First-principles data

| crystal | symmetry | system | lab value | method | result |
|---|---|---|---|---|---|
| Sr2BN2Cl | R-3m | - | - | M05 | calculated smallest valence-to-conduction band gap at the same k-point 5.311 eV |
| cubic BAs | F-43m | at 12 GPa | BAs (F-43m) at ambient pressure: smallest direct gap 4.12 eV (298 K, ellipsometry) | DFT (PBEsol) | calculated smallest valence-to-conduction band gap at the same k-point 3.347 eV |
| Mg2PbSiSb4 | I-4 | +0.8% equibiaxial strain in (001) | - | HSE12 | calculated smallest valence-to-conduction band gap at the same k-point 1.049 eV; total energy per atom referenced to zero strain 0.690 meV/atom; ⟨σ∥⟩ (tension positive) 0.424 GPa |
| Tl3VO4 | Imm2 | - | - | MN12-SX | calculated smallest valence-to-conduction band gap at the same k-point 3.752 eV |
| iron trigallide | P4_2/mnm | with the lattice vectors of OsGa3 | - | HISS | calculated smallest valence-to-conduction band gap at the same k-point 1.282 eV |
| Zr2N2Se | P6_3/mmc | +0.5% equibiaxial strain in (0001) | - | HISS | calculated smallest valence-to-conduction band gap at the same k-point 2.918 eV; total energy per atom referenced to zero strain 0.835 meV/atom; ⟨σ∥⟩ (tension positive) 1.760 GPa |
| ordered Mg0.25Hg0.5Zn0.25S | R3m | - | - | HSE06 hybrid DFT | calculated smallest valence-to-conduction band gap at the same k-point 1.552 eV |
| CdGaSbS | R3m | -1.6% equibiaxial strain in (11-20) | - | HSE03 | calculated smallest valence-to-conduction band gap at the same k-point 0.712 eV |
| InGaAlN3 | P3m1 | under 5 GPa | - | DFT-LDA | calculated smallest valence-to-conduction band gap at the same k-point 1.015 eV |
| HgIn4P4Se | R3m | - | - | HISS | calculated smallest valence-to-conduction band gap at the same k-point 1.492 eV; directionally averaged hole effective mass (harmonic mean) 0.226 m_0 |
| SrHgC2O6 | R-3 | - | - | DD-RSH-CAM | calculated smallest valence-to-conduction band gap at the same k-point 6.494 eV |
| monoclinic zirconium(IV) oxide | - | -3.6% strain along the [010] axis, no transverse cell relaxation | unstrained ZrO2 (monoclinic, P21/c): smallest direct gap 5.3 eV (electron energy loss spectroscopy) | HSE06 hybrid DFT | calculated smallest valence-to-conduction band gap at the same k-point 5.740 eV |
| ordered Mg0.5Cd0.25Hg0.25Se | Pm | - | - | DD-RSH-CAM+SOC | calculated smallest valence-to-conduction band gap at the same k-point 2.176 eV |
| MgCd3Ge2O8 | R-3m | - | - | HSE06 hybrid DFT | calculated smallest valence-to-conduction band gap at the same k-point 2.739 eV |
| ordered Ge0.5Sn0.5S0.75Te0.25 | Amm2 | - | - | HSE06 hybrid DFT | calculated smallest valence-to-conduction band gap at the same k-point 1.202 eV |
| Na4OBr2 | I4/mmm | - | - | DFT (PBEsol) | calculated smallest valence-to-conduction band gap at the same k-point 2.007 eV |
| ordered KAl0.5In0.5O2 | P2/m | - | - | r2SCAN+D3(BJ) | calculated smallest valence-to-conduction band gap at the same k-point 3.824 eV |
| CsInSe2 | I-4m2 | on the lattice of CsInTe2 | - | MS2 | calculated smallest valence-to-conduction band gap at the same k-point 0.971 eV |
| trirutile magnesium ditantalate | - | (001) plane strained biaxially by +3%, remaining dimensions unchanged | MgTa2O6 (P42/mnm): optical gap 4.28 eV (at an unstated temperature, from the absorption edge in transmission, on a single crystal) | RS-DDH | calculated smallest valence-to-conduction band gap at the same k-point 4.721 eV |
| Sr2MgN6C6O6 | R-3 | - | - | HSE06 hybrid DFT | calculated smallest valence-to-conduction band gap at the same k-point 5.800 eV |
| chalcopyrite copper aluminium ditelluride | - | under 1.5 GPa | CuAlTe2 (chalcopyrite, I-42d) at ambient pressure: band gap 2.06 eV (300 K) | DFT (PBEsol) | calculated smallest valence-to-conduction band gap at the same k-point 1.278 eV |
| t-elemental selenium | - | under 4 GPa | Se (P3221) at ambient pressure: smallest direct gap 1.95 eV (at an unstated temperature) | r2SCAN+D3(BJ) | calculated smallest valence-to-conduction band gap at the same k-point 0.612 eV |
| MgAcSiBr | R-3m | - | - | HSE06+D3(BJ) | calculated smallest valence-to-conduction band gap at the same k-point 1.469 eV; directionally averaged hole effective mass (harmonic mean) 0.652 m_0 |
| YHBrI | P6_3mc | uniaxial [0001] strain of -1% | - | MGGAC | calculated smallest valence-to-conduction band gap at the same k-point 4.118 eV |